According to PBEsol, chalcopyrite lithium gallium telluride has a lattice constant a of 6.318 Å, a lattice constant c of 11.77 Å, a density of 4.693 g/cm³, a mean distance to the nearest neighbour of 2.649 Å and a mean distance from Ga to its 4 nearest neighbours of 2.623 Å. Experimentally, it has a = 6.338, c = 11.701 Å (chalcopyrite, 300 K, powder XRD).
According to r²SCAN+D3(BJ), ZrV2SnSe8 [C2, no. 5] has a lattice constant a of 12.10 Å, a lattice constant b of 7.389 Å, a lattice constant c of 6.243 Å, a density of 5.613 g/cm³, a mean distance to the nearest neighbour of 2.543 Å and a β of the conventional cell of 90.13 °.
According to r²SCAN, Cu3P2O8 [R3] (remark: not the ground state) has a lattice constant a of 7.553 Å and a lattice constant c of 9.343 Å.
At the r²SCAN level, Mg2InN [R-3m, no. 166] shows a lattice constant a of 3.219 Å, a lattice constant c of 22.66 Å, a density of 4.347 g/cm³, a mean distance to the nearest neighbour of 2.396 Å and a shortest distance between two atoms of 2.122 Å.
At the r²SCAN level, Pd2Ag7 [P-31m, no. 162] shows a lattice constant a of 4.970 Å, a lattice constant c of 7.003 Å, a density of 10.73 g/cm³, a mean distance to the nearest neighbour of 2.844 Å and a shortest distance between two atoms of 2.844 Å.
At the r²SCAN level, a Ni_Zn center (next to 7 Ag, 2 Au and 3 Zn) in Au2Ag5Zn4 [C2/m, no. 12] (1 in 12) shows a lattice constant a of 9.165 Å, a lattice constant b of 4.043 Å, a lattice constant c of 9.706 Å, a mean distance from the doped site to its 12 nearest neighbours of 2.775 Å and a change in volume per atom of -0.626 %.
At the r²SCAN level, a Cd_In center (site 1 of 5) in In5Al2NP6 [Cm, no. 8] (20% Cd) shows a lattice constant a of 17.55 Å, a lattice constant b of 3.950 Å, a lattice constant c of 9.854 Å, a mean distance from the doped site to its 4 nearest neighbours of 2.455 Å and a change in volume per atom of 0.343 %.
At the HSE06 level, Ta2NbVO10 [Amm2] shows a lattice constant a of 7.001 Å, a lattice constant b of 7.040 Å and a lattice constant c of 9.218 Å.
According to r²SCAN, Sc6GeSe2S3 [C2/m] has a lattice constant a of 6.547 Å, a lattice constant b of 11.35 Å and a lattice constant c of 6.552 Å.
At the HSE06 level, CaBi2O6 [P-31m, no. 162] shows a lattice constant a of 5.503 Å, a lattice constant c of 5.043 Å, a density of 6.955 g/cm³, a mean distance to the nearest neighbour of 2.131 Å and a shortest distance between two atoms of 2.094 Å.
At the r²SCAN level, an I_Se center in Y2TeSe [P6_3/mmc, no. 194] (1 in 8) shows a lattice constant a of 4.178 Å, a lattice constant c of 14.25 Å, a mean distance from the doped site to its 6 nearest neighbours of 3.101 Å and a change in volume per atom of 1.684 %.
According to r²SCAN, HfTa5C6 [P4/mmm] has a lattice constant a of 3.175 Å and a lattice constant c of 13.46 Å.